At the PBE+D3(BJ) level, Hg2PI (space group R3m, no. 160) (-1.2% uniaxial strain along [11-20]) shows a calculated electronic band gap of 0.00 eV.

According to PBE+D3(BJ), Cd2PI (space group R3m) (+2% uniaxial strain along [1-100]) (remark: doubtful: so small a gap may close between the k-points) has a calculated electronic band gap of 0.05 eV.

According to HSE06@PBE, NaLiGe2Ta2O10 (space group C2, no. 5) (at 8 GPa) has a calculated electronic band gap of 5.49 eV.

At the LDA level, SnSi2CGe2 (space group Imm2, no. 44) (+2% biaxial strain in the (001) plane) shows a calculated electronic band gap of 0.00 eV.

At the MS2 level, SnGeSi6 (space group Cm, no. 8) (Cm order with 67% unlike pairs) shows a calculated electronic band gap of 0.65 eV.

According to HSE06, ZnCdV2O7 (space group C2, no. 5) (C2 order with 33% unlike pairs) has a calculated electronic band gap of 3.71 eV.

According to LDA, Hf2TiO6 (space group P-3m1, no. 164) has a calculated electronic band gap of 1.82 eV.

At the HSE06 level, rock-salt AgBr shows a calculated electronic band gap of 2.02 eV. In experiments on it, the band gap is 2.68 eV.

According to PBE+D3(BJ), MoSSe (space group P-3m1, no. 164) has a calculated electronic band gap of 0.57 eV. Experimentally, MoSSe (P3m1) has an optical gap of 1.68 eV (film, 1 layer, photoluminescence).

According to GFN1-xTB (tight binding), Ge7Si (space group Cmm2, no. 35) (+2% biaxial strain in the (001) plane) has a calculated electronic band gap of 0.00 eV.

At the HSEsol level, GaAlO3 (space group R-3c) (at 2.5 GPa) shows a calculated electronic band gap of 4.80 eV. When GaAlO3 (alloy, R-3c) is measured, the band gap is 6.45 eV (film, XPS energy-loss onset).

According to PBEsol, Pt3Zn3Sn2 (space group Pmm2) (+2% uniaxial strain along [100], other dimensions held) has a calculated electronic band gap of 0.00 eV.